First-principles data

r²SCAN with HSE06 band edges predicts that Nb_W in wolframite-type magnesium tungsten oxide has an emission width at 300 K (electron capture at charge 0) of 0.65 eV.
r2SCAN predicts that allabogdanite (Fe2P) (Pnma) has a nearest neighbours (Fe–P) of 2.16 Å.
r2SCAN predicts that the (101) surface plane of BaMg4Zn (Pmma) (outermost layer half a layer of Mg, subsurface Ba) has a tensile surface stress averaged over directions of 0.7 N/m.
r²SCAN with HSE06 band edges predicts that V_Se in Cu2MgSe3SiTe (Cm) (site 2a at 0.89 0 0.74) (remark: further charges may be stable) has a transition level above valence band (+2/0) of 0.31 eV and a transition level below conduction band (+2/0) of 1.46 eV.
HSE06 predicts that the (11-22) surface plane of BBaFO3Zn (P-6) (outermost layer O, subsurface BaZnBF, from the bulk band edges) has an electron affinity of 1.48 eV.
r2SCAN gives neutral V_Ga in Cr2GaC (chromium gallium carbide) (P63/mmc) (Ga-rich) a formation energy of 2.05 eV.
r²SCAN with HSE06 band edges predicts that V_Ge in FeSi-type GeRu has a transition level above valence band (0/-1) of 0.25 eV, a transition level below conduction band (0/-1) of 0.36 eV, a transition level above valence band (-1/-2) of 0.42 eV and a transition level below conduction band (-1/-2) of 0.19 eV.
HSE06 predicts that Al_Ge in BaGeO6Te (P-6c2) (remark: further charges may be stable) has a transition level above valence band (+1/0) of 0.47 eV, a transition level below conduction band (+1/0) of 4.48 eV, a transition level above valence band (0/-1) of 1.17 eV and a transition level below conduction band (0/-1) of 3.77 eV.
r²SCAN+rVV10 gives TlOCl (thallium oxychloride) (Pmmn) a formation energy of -0.89 eV per atom.
r2SCAN gives the (110) surface plane of TbCrO4 (terbium chromate(V)) (I41/amd) (outermost layer 2 O, subsurface TbCr, pattern: 2 of 2 that end so) (remark: 4f moments left out) a moment within spheres of topmost atoms (Cr) of 0.39 μB.
r²SCAN with HSE06 band edges predicts that interstitial Ca in SrCa5S6 (C2/m) (remark: further charges may be stable) has a transition level above valence band (+2/+1) of 3.23 eV, a transition level below conduction band (+2/+1) of 0.19 eV, a transition level above valence band (+1/0) of 3.38 eV and a transition level below conduction band (+1/0) of 0.05 eV.
r²SCAN with HSE06 band edges predicts that interstitial H in AlVO4 (C2/m) has a transition level above valence band (+1/0) of 2.62 eV and a transition level below conduction band (+1/0) of 1.26 eV.
r²SCAN with HSE06 band edges predicts that Mg_Al in ordered In0.25Al0.75N (Cm) (site 2a at 0.75 0 0.09, in equilibrium with the phases into which the crystal would decompose) (remark: further charges may be stable) has a formation energy with Fermi level in mid gap of 0.19 eV.
CCSD(T) embedded in RPA+ predicts that Cu_i diffusion in rutile stannic oxide (+2 charge state, unpaired electrons: 1) (remark: this method missed its lab check) has a migration barrier (along [0 0 1]) of 0.27 eV.
r2SCAN gives the (001) surface plane of C3Hf2Ti2 (C2/m) (outermost layer Ti, subsurface C) a tensile surface stress averaged over directions of 1.2 N/m.
r2SCAN gives B-tantala a volume of 12.0 Å³ per atom. When Ta2O5 (Pmmm) is measured, the volume is 12.73 Å³/atom (diffraction).